Computed values

According to r²SCAN, vacancy-ordered double perovskite Rb2PdCl6 (Fm-3m) (remark: doubtful) has a harmonic average of the effective mass of holes over crystal directions of 1.870 m_e. At the vdW-DF-cx level, WReS3Te (P3m1, no. 156) (remark: doubtful: it includes the strain energy of another functional's geometry) shows a formation energy of -0.4 eV atom⁻¹. At the HSE06@PBE level, NaSbF4 (R-3m, no. 166) shows a computed Eg of 5.0 eV. At the PBE+D3 level, ordered Mg0.25Cd0.25Zn0.5O (Pm, no. 6) shows a harmonic average of the effective mass of holes over crystal directions of 0.542 m_e. At the GGA-PBE level, CaSn (Cmcm, no. 63) (-1% uniaxial strain along [001]) (remark: doubtful) shows a Fermi velocity averaged over the Fermi surface of 3.933 10⁵ m/s. At the GGA-PBEsol level, tetragonal WO3 (P4/ncc) (at 4 GPa) shows a lowest q = 0 optical phonon frequency ν_opt (minus sign if imaginary) of -53.91 cm⁻¹. At the r²SCAN level, Sc4InBP6 (P3m1, no. 156) shows a formation energy of -0.7 eV atom⁻¹. At the DFT-LDA level, Ru2Ge3 (P-4c2) (-0.75% biaxial strain in the (001) plane) shows a V/N of 15 Å^3/atom. Experiment gives unstrained Ru2Ge3 (P-4c2) a volume of 14.76 Å³/atom (diffraction). At the GGA-PBE level, InGa3Al2N6 (P3m1, no. 156) shows a cell length a of 3.241 Å, a lattice parameter c of 15.90 Å, a ρ of 5.302 g/cm^3 and a mean nearest-neighbour distance of 1.953 Å. At the r²SCAN level, forsterite (Mg2SiO4) (Pnma, no. 62) (at 5 GPa) shows a V/N of 10 Å^3/atom. Experiment gives Mg2SiO4 (Pnma) at ambient pressure a volume of 10.37 Å³/atom (298 K, diffraction). At the GGA-PBEsol level, ZrSiC2 (P3m1) (+1.6% biaxial strain in the (0001) plane) shows a computed Eg of 0.9 eV. According to DFT-LDA, VOF3 (P2_1/c, no. 14) (-1.5% biaxial strain in the (010) plane) has a computed Eg of 3.3 eV.